DFT results

1. Bi₂Sb₂Se₃S₃ [#8]: PBE+D3(BJ) density ρ 6.393 g/cm^3, nearest-neighbor distance averaged over all atoms 2.798 Å, length of lattice vector a 18.66 Å, lattice parameter b 4.013 Å, c-axis lattice parameter 6.952 Å, cell angle beta (conventional cell) 97.15 °
2. NbCr₂ [#194]: GGA-PBEsol density ρ 8.052 g/cm^3, nearest-neighbor distance averaged over all atoms 2.540 Å, length of lattice vector a 4.844 Å, c-axis lattice parameter 7.994 Å, average distance d_avg from Nb to the 16 nearest atoms 2.880 Å [experimental value: density = 7.6 g/cm³ (C14), a = 4.92, c = 8.11 Å (MgZn2 type)]
3. WRu [#38]: r²SCAN density ρ 15.91 g/cm^3, nearest-neighbor distance averaged over all atoms 2.668 Å, length of lattice vector a 3.860 Å, lattice parameter b 3.862 Å, c-axis lattice parameter 11.97 Å, average distance d_avg from Ru to the 8 nearest atoms 2.698 Å
4. HfTi₂SnO₈ [#156]: GGA-PBE density ρ 2.649 g/cm^3, nearest-neighbor distance averaged over all atoms 1.844 Å, length of lattice vector a 6.137 Å, c-axis lattice parameter 10.01 Å, average distance d_avg from Ti to the 4 nearest atoms 1.814 Å, average distance d_avg from Sn to the 4 nearest atoms 1.943 Å
5. MoWPt₄NiSi₅ [#6]: r²SCAN density ρ 11.88 g/cm^3, nearest-neighbor distance averaged over all atoms 2.426 Å, length of lattice vector a 5.494 Å, lattice parameter b 3.417 Å, c-axis lattice parameter 9.381 Å, cell angle beta (conventional cell) 91.82 °
6. Fe₅CoRhPd₃ [#99]: GGA-PBE density ρ 9.477 g/cm^3, nearest-neighbor distance averaged over all atoms 2.599 Å, length of lattice vector a 2.733 Å, c-axis lattice parameter 17.84 Å, average distance d_avg from Co to the 12 nearest atoms 2.549 Å, average distance d_avg from Rh to the 12 nearest atoms 2.663 Å
7. Ca3SiO [Imma]: GGA-PBEsol density ρ 2.697 g/cm^3, nearest-neighbor distance averaged over all atoms 2.485 Å, length of lattice vector a 6.583 Å, lattice parameter b 9.309 Å, c-axis lattice parameter 6.604 Å, average distance d_avg from Si to the 12 nearest atoms 3.298 Å [experimental value: a = 6.67, b = 9.43, c = 6.67 Å (powder X-ray diffraction, on the paper's own axes)]
8. MgCd₄O₅ [#8]: GGA-PBEsol density ρ 6.070 g/cm^3, nearest-neighbor distance averaged over all atoms 2.100 Å, length of lattice vector a 11.62 Å, lattice parameter b 3.480 Å, c-axis lattice parameter 8.601 Å, cell angle beta (conventional cell) 119.3 °
9. LaY₃Sc₄O₁₂ [#6]: GGA-PBEsol density ρ 5.223 g/cm^3, nearest-neighbor distance averaged over all atoms 2.118 Å, length of lattice vector a 5.457 Å, lattice parameter b 7.922 Å, c-axis lattice parameter 5.718 Å, cell angle beta (conventional cell) 90.00 °
10. Sn₂Ge₂TeS₅ [#4]: rVV10 density ρ 4.061 g/cm^3, nearest-neighbor distance averaged over all atoms 2.389 Å, length of lattice vector a 6.984 Å, lattice parameter b 10.63 Å, c-axis lattice parameter 7.684 Å, cell angle beta (conventional cell) 106.0 °
11. Fe₂CoPt₂Mn₃ [#12]: GGA-PBE density ρ 11.11 g/cm^3, nearest-neighbor distance averaged over all atoms 2.596 Å, length of lattice vector a 9.202 Å, lattice parameter b 5.369 Å, c-axis lattice parameter 5.192 Å, cell angle beta (conventional cell) 122.2 °
12. Lu₂CoRu₅B₄ [#65]: GGA-PBEsol density ρ 10.75 g/cm^3, nearest-neighbor distance averaged over all atoms 2.267 Å, length of lattice vector a 5.436 Å, lattice parameter b 9.142 Å, c-axis lattice parameter 5.952 Å, average distance d_avg from Co to the 4 nearest atoms 2.099 Å
13. Li₂CuMoWO₈ [#1]: GGA-PBE density ρ 5.492 g/cm^3, nearest-neighbor distance averaged over all atoms 1.869 Å, length of lattice vector a 5.104 Å, lattice parameter b 5.487 Å, c-axis lattice parameter 6.002 Å, average distance d_avg from W to the 5 nearest atoms 1.896 Å
14. Pt₆CoIrSi₈ [#8]: r²SCAN density ρ 11.78 g/cm^3, nearest-neighbor distance averaged over all atoms 2.377 Å, length of lattice vector a 10.94 Å, lattice parameter b 7.123 Å, c-axis lattice parameter 5.955 Å, cell angle beta (conventional cell) 90.12 °
15. rock-salt ScN [#225]: GGA-PBE density ρ 4.247 g/cm^3, nearest-neighbor distance averaged over all atoms 2.259 Å, average distance d_avg from Sc to the 6 nearest atoms 2.259 Å [experimental value: density = 4.21 g/cm³ (cubic, theoretical (fully dense) density)]
16. LuInAl₂O₆ [#146]: r²SCAN density ρ 7.199 g/cm^3, nearest-neighbor distance averaged over all atoms 1.935 Å, average distance d_avg from Lu to the 6 nearest atoms 2.271 Å, average distance d_avg from In to the 6 nearest atoms 2.214 Å
17. MgCdZn₃O₅ [#8]: GGA-PBEsol density ρ 5.439 g/cm^3, nearest-neighbor distance averaged over all atoms 1.990 Å, length of lattice vector a 17.21 Å, lattice parameter b 3.283 Å, c-axis lattice parameter 4.631 Å, cell angle beta (conventional cell) 105.6 °
18. Sr₂Cl₃I [#187]: r²SCAN density ρ 2.615 g/cm^3, nearest-neighbor distance averaged over all atoms 2.881 Å, length of lattice vector a 5.022 Å, c-axis lattice parameter 11.88 Å, average distance d_avg from Cl to the 2 nearest atoms 2.858 Å
19. La₃YO₄I₄ [#107]: PBE+D3(BJ) density ρ 5.927 g/cm^3, nearest-neighbor distance averaged over all atoms 2.675 Å, length of lattice vector a 5.774 Å, c-axis lattice parameter 18.11 Å, average distance d_avg from La to the 4 nearest atoms 2.385 Å, average distance d_avg from Y to the 4 nearest atoms 2.252 Å
20. NbMoCo₄ [#216]: GGA-PBE density ρ 9.451 g/cm^3, nearest-neighbor distance averaged over all atoms 2.494 Å, average distance d_avg from Nb to the 16 nearest atoms 2.802 Å, average distance d_avg from Mo to the 16 nearest atoms 2.801 Å
21. In4As2NSb [Pm]: GGA-PBE density ρ 5.752 g/cm^3, nearest-neighbor distance averaged over all atoms 2.458 Å, length of lattice vector a 5.963 Å, lattice parameter b 4.208 Å, c-axis lattice parameter 8.570 Å, cell angle beta (conventional cell) 90.38 °
22. TaVMo₈Ge₃Si₃ [#5]: r²SCAN density ρ 9.256 g/cm^3, nearest-neighbor distance averaged over all atoms 2.534 Å, length of lattice vector a 10.91 Å, lattice parameter b 9.751 Å, c-axis lattice parameter 4.918 Å, cell angle beta (conventional cell) 116.8 °
23. ScGaO3 [R3c]: GGA-PBEsol density ρ 5.088 g/cm^3, nearest-neighbor distance averaged over all atoms 1.960 Å, length of lattice vector a 5.173 Å, c-axis lattice parameter 13.74 Å, average distance d_avg from Sc to the 6 nearest atoms 2.114 Å, average distance d_avg from Ga to the 6 nearest atoms 2.022 Å
24. Sn₃O₄ [#135]: GGA-PBEsol density ρ 6.003 g/cm^3, nearest-neighbor distance averaged over all atoms 2.092 Å, length of lattice vector a 8.621 Å, c-axis lattice parameter 6.254 Å, average distance d_avg from Sn to the 3 nearest atoms 2.133 Å
25. Hf₂Zr₄Ni₃Pt₃Ge₆ [#115]: GGA-PBEsol density ρ 9.947 g/cm^3, nearest-neighbor distance averaged over all atoms 2.575 Å, length of lattice vector a 4.209 Å, c-axis lattice parameter 18.08 Å, average distance d_avg from Zr to the 4 nearest atoms 2.592 Å, average distance d_avg from Hf to the 4 nearest atoms 2.583 Å
26. TaNb₃C₂N₂ [#139]: r²SCAN density ρ 9.696 g/cm^3, nearest-neighbor distance averaged over all atoms 2.212 Å, length of lattice vector a 4.439 Å, c-axis lattice parameter 8.895 Å, average distance d_avg from Nb to the 6 nearest atoms 2.224 Å, average distance d_avg from Ta to the 6 nearest atoms 2.213 Å
27. NaLiGe2Si2N6 [Cm]: GGA-PBE density ρ 3.857 g/cm^3, nearest-neighbor distance averaged over all atoms 1.831 Å, length of lattice vector a 5.609 Å, lattice parameter b 9.649 Å, c-axis lattice parameter 5.019 Å, cell angle beta (conventional cell) 90.08 °
28. TaNbW₁₂ [#65]: GGA-PBE density ρ 17.97 g/cm^3, nearest-neighbor distance averaged over all atoms 2.755 Å, length of lattice vector a 4.521 Å, lattice parameter b 22.43 Å, c-axis lattice parameter 4.520 Å, average distance d_avg from Ta to the 8 nearest atoms 2.801 Å
29. Sn3SiGe4 [P-43m]: GGA-PBE density ρ 5.044 g/cm^3, nearest-neighbor distance averaged over all atoms 2.555 Å, length of lattice vector a 6.056 Å, average distance d_avg from Sn to the 4 nearest atoms 2.671 Å, average distance d_avg from Si to the 4 nearest atoms 2.485 Å
30. Au₂PTe₃I₂ [#6]: GGA-PBE density ρ 7.193 g/cm^3, nearest-neighbor distance averaged over all atoms 2.819 Å, length of lattice vector a 4.585 Å, lattice parameter b 4.065 Å, c-axis lattice parameter 13.15 Å, cell angle beta (conventional cell) 91.83 °
31. MgGeTiSnO₆ [#146]: GGA-PBE density ρ 4.928 g/cm^3, nearest-neighbor distance averaged over all atoms 2.005 Å, length of lattice vector a 5.362 Å, c-axis lattice parameter 14.60 Å, average distance d_avg from Sn to the 6 nearest atoms 2.122 Å, average distance d_avg from Ti to the 6 nearest atoms 2.031 Å
32. Ti2WSi2Ge4 [C2]: r²SCAN density ρ 7.769 g/cm^3, nearest-neighbor distance averaged over all atoms 2.593 Å, length of lattice vector a 4.826 Å, lattice parameter b 8.374 Å, c-axis lattice parameter 6.625 Å, cell angle beta (conventional cell) 90.17 °